Calculated properties

## RuFeMn₂N₄ (No. 1)
r²SCAN results
atomic volume: 10.9 A^3/atom

## C₁₄H₃₂B₂MnO₁₈ (No. 2)
r2SCAN+rVV10 results
atomic volume: 8.6 A^3/atom

## AlSbSe₃ (No. 36)
r2SCAN+rVV10 results
atomic volume: 27.6 A^3/atom

## Zn₅Cu₄ (No. 139)
r²SCAN results
atomic volume: 12.6 A^3/atom

## Pb₂PdNiSc₂Li₂ (No. 115)
r²SCAN results
atomic volume: 17.1 A^3/atom

## ErLaTe₃ (No. 63)
r2SCAN+rVV10 results
atomic volume: 33.0 A^3/atom

## RbKSrCl4 (I4mm)
r2SCAN+rVV10 results
atomic volume: 35.8 A^3/atom

## AgSc₂YC (No. 123)
r²SCAN results
atomic volume: 20.0 A^3/atom

## AlMnVB₂ (No. 38)
r²SCAN results
atomic volume: 9.9 A^3/atom

## BaAuSn2 (Cmcm)
r²SCAN results
atomic volume: 29.1 A^3/atom

## AlPdY (No. 11)
r²SCAN results
atomic volume: 19.9 A^3/atom

## FeZrP (No. 129)
r²SCAN results
atomic volume: 14.8 A^3/atom

## ZnPd₅Ca₆ (No. 71)
r²SCAN results
atomic volume: 22.0 A^3/atom

## AlZnV₄C₂ (No. 187)
r²SCAN results
atomic volume: 11.8 A^3/atom

## Ag₂TiMg (No. 225)
r²SCAN results
atomic volume: 17.5 A^3/atom

## Co5RhO8 (R-3m)
r2SCAN+U results
atomic volume: 9.8 A^3/atom

## RaLaCuO₅B (No. 100)
r²SCAN results
atomic volume: 13.4 A^3/atom

## Co(H2SeO3)2Cl2·2H2O (P21/c)
r2SCAN+U+rVV10 results
atomic volume: 11.0 A^3/atom

## Zn₆AgPd (No. 187)
r²SCAN results
atomic volume: 14.3 A^3/atom

## UIn₂SrCl₈ (No. 47)
r2SCAN+rVV10 results
atomic volume: 28.6 A^3/atom

## NaTmS₂O₈ (No. 11)
r²SCAN results
atomic volume: 12.4 A^3/atom

## cubic molybdenum hexafluoride (No. 229)
r2SCAN+rVV10 results
atomic volume: 18.1 A^3/atom
experiment: MoF6 (Pnma): volume = 14.21 Å³/atom (diffraction)

## Ru12Zn2P7 (P-6)
r²SCAN results
atomic volume: 13.7 A^3/atom

## In₂Sr (No. 74)
r²SCAN results
atomic volume: 29.9 A^3/atom

## Ga₃IrRh₂Hf₃ (No. 189)
r²SCAN results
atomic volume: 16.6 A^3/atom

## MgZn2-type BaNa₂
r²SCAN results
atomic volume: 47.1 A^3/atom
experiment: volume = 47.33 Å³/atom (diffraction)

## calcium lanthanum sulfide (No. 62)
r2SCAN+rVV10 results
atomic volume: 26.7 A^3/atom

## CsNa2GaF6 (R3)
r²SCAN results
atomic volume: 15.6 A^3/atom

## NdCaKCl₆ (No. 163)
r2SCAN+rVV10 results
atomic volume: 31.4 A^3/atom

## BaLi₂I₄ (No. 122)
r2SCAN+rVV10 results
atomic volume: 37.5 A^3/atom

## GaZnPdSc (No. 216)
r²SCAN results
atomic volume: 15.7 A^3/atom

## Al₂Zn₂YCa (No. 164)
r²SCAN results
atomic volume: 21.5 A^3/atom